Calculated properties

Ca1 F4 Zn1 (space group No. 36) by HSE06 → calculated band gap 6.88 eV
TlSe-type thallium indium selenide by r2SCAN+rVV10 → calculated band gap 0.92 eV [measured: band gap 1.21 eV (single crystal, indirect)]
As3 Cd2 P1 Sn2 (space group No. 5) by HSE06 → calculated band gap 0.51 eV
tetradymite-type Sb<sub>2</sub>Te<sub>2</sub>Se, start: HSE06 by GW (G₀W₀@HSE06) → calculated band gap 0.44 eV [measured: band gap 0.34 eV (296 K, optical transmission)]
Ba10 Cu15 Gd4 O35 Y1 (space group No. 47) by r2SCAN → calculated band gap 0.00 eV
copper(I) tetracyanoborate (CuBC<sub>4</sub>N<sub>4</sub>) (space group No. 215) by HSE06 → calculated band gap 4.83 eV
ErPtSi (space group Pnma) by r2SCAN (remark: 4f levels left out) → calculated band gap 0.00 eV
Cd2 Mg2 Se3 Te1 (space group No. 5) by HSE06 → calculated band gap 2.39 eV